Calculations on ordered CaTe₀.₇₅Se₀.₂₅ (#221) with DFT (PBEsol) yield a static dielectric constant of 14.8.
Calculations on ordered Mg₀.₅Zn₀.₅O (#123) (+1.2% (001) biaxial strain) with GW (G0W0 from PBE) yield a calculated band gap of 3.19 eV. In the lab, Mg0.5Zn0.5O (alloy) shows a band gap of 4.5 eV (film, metastable solid solution).
With DFT (PBEsol), we obtain for alpha-MoB₂ (P = 8 GPa) a resistivity times mean free path, ρλ (in the basal plane) of 5.452 10⁻¹⁶ Ω m² and a resistivity times mean free path, ρλ (along c) of 4.419 10⁻¹⁶ Ω m².
Calculations on AlGa3Sb4 (P-43m) with DFT-LDA yield an energy of mixing from GaSb and AlSb in the F-43m structure of 3.361 meV/atom.
Calculations on In2GaP3 (I-4m2) with PBE+D3 yield a calculated band gap of 0.66 eV.
With DFT (PBE), we obtain for A15 Nb₃Si (#223) a density of states within about 0.2 eV of the Fermi level of 1.290 states/eV per atom.
Calculations on Ta₂TiC₃ (#71) with DFT (PBEsol) yield a formation energy of -0.81 eV/atom.
Calculations on YC₆ (#221) with DFT-LDA (remark: without LO-TO splitting) yield a highest zone-center phonon frequency of 1589 cm-1.
With TPSS, we obtain for w-InN (P = 3 GPa) a volume of 15.6 Å³/atom. Measurements on InN (P63mc) at ambient pressure find a volume of 15.39 Å³/atom (diffraction).
With r²SCAN+rVV10, we obtain for BaAg₂S₂ (#139) a mean electron effective mass of 0.22 m_e.
Calculations on zinc-blende CdTe (+1.2% (001) biaxial strain) with Stillinger-Weber (force field) yield an energy relative to the unstrained cell of 1.414 meV/atom and a mean in-plane stress, positive in tension of 0.542 GPa.
Calculations on ZnO (#216) (+1.5% (111) biaxial strain) with DFT (PBEsol) (remark: without LO-TO splitting) yield a highest zone-center phonon frequency of 372 cm-1. As measured, unstrained ZnO (P63mc) has a highest zone-centre phonon of 551.7 cm⁻¹ (single crystal, 10 K, inelastic neutron scattering).